Within LDA, β-quartz SiO2 (-0.8% uniaxial deformation along [0001]) is found to have a mean atomic volume of 13.6 Å³ per atom. Experiment gives unstrained SiO2 (P6222) a volume of 13.23 Å³/atom (diffraction).
ZnNiRhMn (Pmmm) was studied in LDA, where its enthalpy of formation equals -0.12 eV/atom.
Within rVV10, CBr2Se4 (Pna21) is found to have a calculated direct gap E_g,dir of 1.124 eV.
Within LDA, SnNb2O6 (C2/c) (+1.5% biaxial strain in the (001) plane) is found to have a calculated direct gap E_g,dir of 1.937 eV.
Within MGGAC, FeNi9Zn2 (P4/mmm) (at 5 GPa) is found to have a density of states within about 0.4 eV of the Fermi energy of 0.642 states/eV per atom, a spin polarization near the Fermi level of -49.56 % and a largest on-site spin moment of 3.168 μ_B.
Within HSE06, AlAgGeS4 (I-4) (-1% uniaxial deformation along [001]) is found to have a calculated band gap of 3.27 eV.
Cd2Y (Cmcm) was studied in vdW-DF3-opt2, where its calculated band gap equals 0.00 eV.
C12H12S4 (P2_1/c) (at a pressure of 3 GPa) was studied in r2SCAN+D3(BJ), where its calculated direct gap E_g,dir equals 1.244 eV.
Within r2SCAN, CuScBaTe2Se (Cmc2_1) is found to have a calculated direct gap E_g,dir of 0.744 eV.
Within MACE-MPA-0 (machine-learned potential), ZrPt2TeSe5 (Cm) (remark: without LO-TO splitting) is found to have an ω_max(Γ) of 227 1/cm.
Within PBEsol+U, HfCrNaTe4 (Cm) (spin polarisation off) (remark: doubtful: it includes the strain energy of another functional's geometry) is found to have a total energy with respect to the ferromagnetically initialized calculation of 2594 meV per Cr atom.
Within PBEsol, TaYO4 (P-4m2) (with the lattice vectors of BiTaO4) (remark: doubtful) is found to have a conduction-band effective mass of 0.71 m_e.
Within r2SCAN, Heusler Co2MnSi (biaxial ε_∥ = +2.4%, (001) plane) is found to have a density of states within about 0.2 eV of the Fermi energy of 0.292 states/eV per atom, an average Fermi velocity of 5.481 10⁵ m/s, a spin polarization near the Fermi level of 96.47 %, a largest on-site spin moment of 3.190 μ_B, an E_strained − E_unstrained of 13.62 meV/atom and a ⟨σ_∥⟩ (tension positive) of 8.108 GPa. Experimentally, unstrained Co2MnSi (Heusler, Fm-3m) has an ordered moment of 3.57 μB (for Mn).
In3CuAg4 (P3m1) (+1.6% biaxial (11-20) strain at constant perpendicular cell length) was studied in PET-OMat-S (machine-learned potential), where its E_strained − E_unstrained equals 4.682 meV/atom and its ⟨σ_∥⟩ (tension positive) equals 2.296 GPa.
SnFeRuZr (P4/nmm) was studied in PBEsol+DMFT, where its max. long-lived d moment (PM state) equals 0.254 μ_B, its max. d-shell μ_inst equals 1.695 μ_B and its quasiparticle mass enhancement 1/Z equals 1.572.
AlCuNi2 (P4/mmm) was studied in HISS, where its mean atomic volume equals 11.2 Å³ per atom.
Sc5BSn3 (P6_3/mcm) was studied in PBEsol, where its density of states within about 0.4 eV of the Fermi energy equals 0.772 states/eV per atom.
Within MACE-MPA-0 (machine-learned potential), Al5FeCu4 (P4/mmm) is found to have a bulk modulus B_0 of 127 GPa.
Co3Pt (Pm-3m) was studied in PBEsol, where its enthalpy of formation equals -0.04 eV/atom.
Cd2Mg3S2Te3 (Cm) was studied in PBEsol, where its mean atomic volume equals 29.1 Å³ per atom.
Within sX-LDA, TaRbCl6 (C2/m) is found to have a calculated direct gap E_g,dir of 3.365 eV and a directional harmonic mean hole mass ⟨1/m_h*⟩⁻¹ of 1.921 m_e.
CuO2 (R-3m) was studied in LDA, where its density of states within about 0.2 eV of the Fermi energy equals 0.769 states/eV per atom, its average Fermi velocity equals 2.660 10⁵ m/s and its energy relative to the Cmcm phase equals 41.00 meV/atom.
Ta2SnTe3S3 (Cm) was studied in optPBE-vdW, where its calculated band gap equals 0.00 eV.
InCuAg4 (F-43m) was studied in MS-PBEl, where its density of states within about 0.2 eV of the Fermi energy equals 0.342 states/eV per atom.